{"formula": "ordered W₀.₅Mo₀.₅SSe", "sg": "P-6m2, No. 187", "case": "-0.5% (0001) biaxial strain", "xc": "PBE+D3(BJ)", "relative change in the (0001) interplanar spacing [%]": 0.183}
{"formula": "ordered SnS₁.₂₅Se₀.₇₅", "sg": "Cm, No. 8", "case": "[100] axis strained by +1.6%, remaining dimensions unchanged", "experiment": "unstrained SnS1.25Se0.75 (alloy, P-3m1): optical gap 1.71 eV (300 K, piezoreflectance)", "xc": "HSE06@PBE", "calculated bandgap [eV]": 1.23}
{"formula": "Zr₂SnPtS₈", "case": "atomically thin sheet", "xc": "PW91", "electron affinity χ [eV]": 5.33}
{"formula": "CoPdNi", "sg": "P3m1, No. 156", "xc": "SevenNet-0 (machine-learned potential)", "lowest zone-centre optic mode frequency (negative when imaginary) [1/cm]": 73.31}